## α-zirconium (space group P63/mmc)
rev-vdW-DF2 results
bulk modulus: 98 GPa
expt.: bulk modulus 91 GPa (polycrystal, crystal bar)

## skutterudite LaRu4Sb12
r2SCAN+D3 results
bulk modulus: 109 GPa
expt.: bulk modulus 98 GPa